Computed values

rhombohedral CsNa₂Au₃Bi₂ (space group R-3m)
functional: HISS+SOC
remark: doubtful: the gap is so narrow that the bands may be crossed or inverted
calculated lowest direct band-gap energy E_dir: 0.062 eV

beta-HfMo₂O₈, ε_[100] = +3%, uniaxial
functional: HSE
calculated lowest direct band-gap energy E_dir: 4.558 eV
ΔE vs. the undeformed cell: 3.418 meV per atom
uniaxial tensile stress (negative in compression): 2.800 GPa

orthorhombic Au₃AsS₄ (space group Pmn2₁)
functional: HSE
remark: doubtful: it relaxed to a cell whose proportions differ from the given one's by over 8%
calculated lowest direct band-gap energy E_dir: 0.589 eV
direction-averaged hole mass mh (harmonic mean): 0.688 m_e

tetragonal Ga₂AlP₂Bi (space group I-4m2)
functional: evGW0@r2SCAN
calculated lowest direct band-gap energy E_dir: 0.740 eV

tetragonal La₂Ga₂AlAs₅ (space group I-4m2)
functional: HSE
calculated lowest direct band-gap energy E_dir: 0.457 eV

tetragonal ScInAl₂N₄ (space group P-4m2), under 10 GPa pressure
functional: DD-r2SCANH
calculated lowest direct band-gap energy E_dir: 3.951 eV

orthorhombic MgZn₂S₃ (space group Imm2), at the lattice parameters of MgZn₂Se₃
functional: HSE
calculated lowest direct band-gap energy E_dir: 3.008 eV

tetragonal Fr₅CuO₂Po (space group P4/mmm), ε_[110] = +1.5%, uniaxial
functional: HSE
calculated lowest direct band-gap energy E_dir: 1.311 eV

cubic BeTe (space group F-43m), +2.4% biaxial strain parallel to (110), zero out-of-plane strain
functional: HSE
calculated lowest direct band-gap energy E_dir: 4.090 eV
expt.: unstrained BeTe (F-43m): smallest direct gap 4.2 eV

Cs2SiCl5I (space group I4mm)
functional: DD-r2SCANH
calculated lowest direct band-gap energy E_dir: 4.797 eV

rhombohedral InGa₄P₃Sb₂ (space group R3m), +1.5% biaxial strain parallel to (0001)
functional: r2SCAN50
calculated lowest direct band-gap energy E_dir: 2.283 eV
ΔE vs. the undeformed cell: 5.895 meV per atom
mean biaxial stress (tension positive): 2.535 GPa

triclinic Ag₂ScGaSSe₃ (space group P1)
functional: HSE
calculated lowest direct band-gap energy E_dir: 2.619 eV

CdAl2SeTe3 (space group P1), +1.5% uniaxial strain along [010]
functional: HSE
calculated lowest direct band-gap energy E_dir: 2.462 eV

tetragonal CuGa₂AsS₂ (space group I-4m2), ε_[100] = +2%, uniaxial
functional: HSE
calculated lowest direct band-gap energy E_dir: 1.010 eV
ΔE vs. the undeformed cell: 2.772 meV per atom
uniaxial tensile stress (negative in compression): 2.174 GPa

monoclinic BiSBr (space group P2₁/m), +0.8% biaxial strain parallel to (100)
functional: r2SCAN+D3(BJ)
calculated lowest direct band-gap energy E_dir: 2.130 eV
expt.: BiSBr (Pnma): smallest direct gap 2.03 eV (film, photothermal deflection spectroscopy)

triclinic MgIn₂SeS₃ (space group P1), ε_[100] = +1.2%, uniaxial
functional: r2SCAN0+SOC
calculated lowest direct band-gap energy E_dir: 3.630 eV

PbZn4SSe4 (space group R3m)
functional: HSE12s
calculated lowest direct band-gap energy E_dir: 1.710 eV
direction-averaged hole mass mh (harmonic mean): 0.455 m_e

tetragonal MgGa₂SiN₄ (space group I-42m), +1.5% biaxial strain parallel to (001)
functional: r2SCAN0
calculated lowest direct band-gap energy E_dir: 5.223 eV

monoclinic Mg₂Si₂PSbAs₂ (space group C2)
functional: rSCAN
calculated lowest direct band-gap energy E_dir: 1.257 eV

Lu2Ti2O7 (space group C2/m), +3% uniaxial strain along [001]
functional: r2SCAN+SOC
calculated lowest direct band-gap energy E_dir: 4.029 eV

monoclinic InGaS₃ (space group P2₁/m), at the lattice parameters of InGaSe₃
functional: HISS
calculated lowest direct band-gap energy E_dir: 2.214 eV
expt.: unstrained InGaS3 (P61): band gap 2.73 eV (imaging spectroscopic ellipsometry)

half-Heusler TiIrSb, under 2 GPa pressure
functional: GGA-PBEsol
calculated lowest direct band-gap energy E_dir: 1.756 eV
expt.: TiIrSb (F-43m) at ambient pressure: smallest direct gap 2.4 eV (powder, diffuse reflectance)

Fe4HfSi3 (space group P4/mmm)
functional: HSE
remark: doubtful
calculated lowest direct band-gap energy E_dir: 0.801 eV

monoclinic InGa₆P₄Sb₃ (space group Cm), at the lattice parameters of InGa₆As₄Sb₃
functional: HSE
calculated lowest direct band-gap energy E_dir: 0.346 eV